Calculated properties

| Compound | Space group | Method | Formation energy [eV per atom] | measured |
|---|---|---|---|---|
| Y2LiKSe4 | Cmcm, no. 63 | r2SCAN+rVV10 | -1.99 | - |
| SnSe | Cmcm | r2SCAN+rVV10 | -0.35 | SnSe (Pnma): formation enthalpy -89.96 kJ/mol |
| NiAgBr6 | P-1, no. 2 | r2SCAN+U+rVV10 | -0.22 | - |
| Gd2Cu(SeO3)4 | P21/c | r²SCAN | -1.69 | - |